- NaMoCl₆ (space group R3̄), +2% strain applied along the [0001] axis: PET-OMat-S (machine-learned potential) volume per atom 28 Å³/atom
- Cu₂ZnSnSe₄ (space group I4̄2m): r2SCAN volume per atom 23 Å³/atom; vs expt.: volume 22.93 Å³/atom (diffraction)
- HRhS₂ (space group Pmn2₁), -1% equibiaxial strain in (010): BEEF-vdW volume per atom 17 Å³/atom
- NbVIr₂ (space group P4/mmm): PBEsol volume per atom 14 Å³/atom
- Ba₂SrO₃ (space group Cmcm), at 1.5 GPa: HSE06 volume per atom 19 Å³/atom
- ZrMoZn4 (space group F-43m): r2SCAN volume per atom 15 Å³/atom
- In₂GaAlSe₄ (space group C2), +4.5% equibiaxial strain in (001): LDA volume per atom 27 Å³/atom
- ordered Ge₀.₁₂₅Si₀.₈₇₅ (space group Pmm2): PBEsol volume per atom 20 Å³/atom
- NaSr2TlCl6 (space group R3): vdW-DF2 volume per atom 33 Å³/atom
- BaSrHfPtO₆ (space group Cm): r²SCAN+D3(BJ)-ATM volume per atom 13 Å³/atom
- HfV₃C₄ (space group Pm3̄m): LDA volume per atom 10 Å³/atom
- HfPdAgCd (space group F4̄3m): HSE06 volume per atom 18 Å³/atom
- Cu2Al2S3Te (space group C2), +2.25% biaxial strain in the (100) plane: LDA volume per atom 20 Å³/atom
- ordered ZnS₀.₈Te₀.₂ (space group R3m): SevenNet-0+D3(BJ) (machine-learned potential) volume per atom 21 Å³/atom
- InGa3As4 (space group Pmm2): PET-OMat-S (machine-learned potential) volume per atom 25 Å³/atom
- Na₃H₂F (space group I4/mmm): PBEsol volume per atom 13 Å³/atom
- SrLaPdIn (space group F4̄3m): r2SCAN volume per atom 28 Å³/atom
- C11b Cr₂Al (space group I4/mmm): HISS volume per atom 12 Å³/atom
- CsC₂O₂ (space group C2/m): r2SCAN volume per atom 19 Å³/atom
- ZnInAlSeS3 (space group P1): HSE06 volume per atom 24 Å³/atom
- Cu₂InBSe₄ (space group I4̄): PBEsol+D3 volume per atom 20 Å³/atom
- CuMnAs (space group P4/nmm): HSE06 (remark: not the ground state; doubtful: it relaxed to a cell whose proportions differ from the given one's by over 8%) volume per atom 16 Å³/atom
- W₃MoSe₄Te₄ (space group Pmm2): r²SCAN+rVV10 volume per atom 23 Å³/atom
- YSbSe (space group I4/mmm): r2SCAN volume per atom 25 Å³/atom
- CaPdAlSi2 (space group I-4m2): PBEsol volume per atom 17 Å³/atom
- CsAlF₄ (space group P4/mmm): r²SCAN+D4 volume per atom 15 Å³/atom; vs expt.: CsAlF4 (P-62m): volume 16.12 Å³/atom (diffraction)
- Ga3AlAsSb3 (space group Pmm2), +1.2% biaxial strain in the (100) plane: PBEsol volume per atom 27 Å³/atom
- HgTe (space group F4̄3m): HISS volume per atom 35 Å³/atom; vs expt.: volume 33.85 Å³/atom (diffraction)
- TiTa₂CN₂ (space group P3m1): r2SCAN volume per atom 11 Å³/atom
- MnZnSe₂ (space group P4̄m2): SCAN+rVV10 (remark: not the ground state) volume per atom 23 Å³/atom
- Ni₂Ru₃ (space group R3̄m): PBEsol volume per atom 12 Å³/atom
- LuCuOS (space group P4/nmm), at 5 GPa: r2SCAN volume per atom 14 Å³/atom